Simulation summary

TiTa4 [R-3m]
functional: mBEEF
density of states within about 0.2 eV of the Fermi level: 1.417 states/eV per atom

TiMoInC [P63mc]
functional: WC
density of states within about 0.2 eV of the Fermi level: 0.406 states/eV per atom

Mn2P [P4/nmm], on the lattice of Mn2As
functional: LDA
density of states within about 0.2 eV of the Fermi level: 1.014 states/eV per atom
spin polarisation near the Fermi level: -25.22 %
largest spin moment on one atom: 3.441 μB
experiment: unstrained Mn2P (hexagonal, P-62m): ordered moment 0.02 μB (for Mn, 4.2 K, Mn I site)

fcc Pd, +1.5% biaxial strain in the (111) plane
functional: TPSS
density of states within about 0.2 eV of the Fermi level: 2.209 states/eV per atom
mean Fermi velocity: 2.893 10⁵ m/s
Drude plasma energy (mean over directions): 7.202 eV
Drude plasma energy (in the basal plane): 7.017 eV
Drude plasma energy (along c): 7.559 eV
resistivity times mean free path, ρλ (mean over directions): 4.288 10⁻¹⁶ Ω m²
experiment: unstrained Pd (Fm-3m): plasma energy 5.46 eV (Drude fit by eye to infrared optical constants), plasma energy 6.5 eV (crystalline, Drude fit), plasma energy 5.5 eV

Ir7Nb [Fm-3m]
functional: r2SCAN+SOC
density of states within about 0.2 eV of the Fermi level: 0.761 states/eV per atom

Ge3MoNbTi3 [P4mm]
functional: PBEsol
density of states within about 0.2 eV of the Fermi level: 0.840 states/eV per atom
spin polarisation near the Fermi level: -7.16 %
largest spin moment on one atom: 0.275 μB

B2N2NiY2Zn [P-4m2]
functional: vdW-DF-cx
density of states within about 0.2 eV of the Fermi level: 0.343 states/eV per atom

La6LuScO2 [Fm-3m], -1% biaxial strain in the (001) plane
functional: rMS-RPBEl
density of states within about 0.2 eV of the Fermi level: 0.840 states/eV per atom
energy relative to the unstrained cell: 1.945 meV/atom
mean in-plane stress, positive in tension: -1.018 GPa

GaLaNi [P-6m2]
functional: r2SCAN
density of states within about 0.2 eV of the Fermi level: 0.741 states/eV per atom
mean Fermi velocity: 4.331 10⁵ m/s

Cu2Te2S [C2/m], -3% biaxial strain in the (001) plane
functional: PBEsol
density of states within about 0.2 eV of the Fermi level: 0.521 states/eV per atom
energy relative to the unstrained cell: 5.008 meV/atom
mean in-plane stress, positive in tension: -0.942 GPa

InNiSc2 [P4/mmm]
functional: MS0
density of states within about 0.2 eV of the Fermi level: 0.528 states/eV per atom
mean Fermi velocity: 5.210 10⁵ m/s

rhombohedral perovskite CuLaO3, -2.4% uniaxial strain along [0001]
functional: AM05
density of states within about 0.2 eV of the Fermi level: 0.272 states/eV per atom